HSE06 gives monoclinic Bi2Si2O7 (C2/m, #12) a computed lowest direct bandgap of 3.54 eV. Measurements on Ca3BiN (Pm-3m) find a volume of 23.36 Å³/atom (diffraction). r²SCAN+rVV10 gives antiperovskite Ca3BiN a V/N of 23.0 A^3/atom. r2SCAN gives a (103)-oriented surface of tetragonal Ba2Zn4Sn3Si (P4mm, #99) (remark: on the second side of (103), C next to Ba and Sn, H to Si) a r2SCAN energy of CH4 fragments coadsorbed on neighboring sites of 0.51 eV. PBEsol gives tetragonal TbTiSi (P4/nmm, #129) (remark: 4f levels left out) a computed E_gap of 0.00 eV. r²SCAN+U predicts that orthorhombic erbium manganite (Pnma, #62) (remark: 4f moments left out) has a net magnetic moment μ of 0.80 Bohr magnetons per atom. QSGW with the vertex predicts that orthorhombic CsLi2P (Pmmn, #59) has a vertex-corrected QSGW band gap of 2.11 eV and a smallest direct gap in vertex-corrected quasiparticle self-consistent GW of 2.11 eV. the study of doping limits (r²SCAN, against HSE06's band edges) predicts that rhombohedral CuGeAsS (R3m, #160) has an n-type doping limit below the conduction band minimum of -0.47 eV, a p-type doping limit relative to the valence band maximum of -0.78 eV and a lower of the two doping limits, each measured into the gap from its band edge of -0.78 eV. r2SCAN predicts that a (10-10)-oriented surface of Nb4AlC3 MAX phase has a meta-GGA (r2SCAN) adsorption energy for *H of -0.64 eV. the study of a defect (r²SCAN+rVV10, against HSE06's band edges) gives S in an interstitial position (S_i) in monoclinic Sn2Te5 (C2/m, #12) a ΔH_f of the defect at E_F = E_VBM + E_g/2 in its most favorable growth limit of 1.17 eV and a ΔE_f of the interstitial (E_F at mid-gap, μ of the pure element) of 0.68 eV. r²SCAN+rVV10 gives Sc6ZnTe2 (Pnma) (remark: the magnetic order is undecided) a maximum magnetic moment on an individual atom of 0.09 Bohr magnetons, a saturation magnetization of 0.01 T, an abs((N_↑ − N_↓)/(N_↑ + N_↓)) at E_F of 0.00 % and a magnetic energy difference ΔE = E_other − E_FM (lowest-energy other order) of 1 meV per magnetic atom. r2SCAN predicts that a (110)-oriented surface of CsCl-type CaCd has a surface energy per unit area of 0.68 J m-2. r2SCAN gives a (2-1-16)-oriented surface of rhombohedral silicon oxide phosphate (R-3, #148) an ionisation energy of 8.18 eV.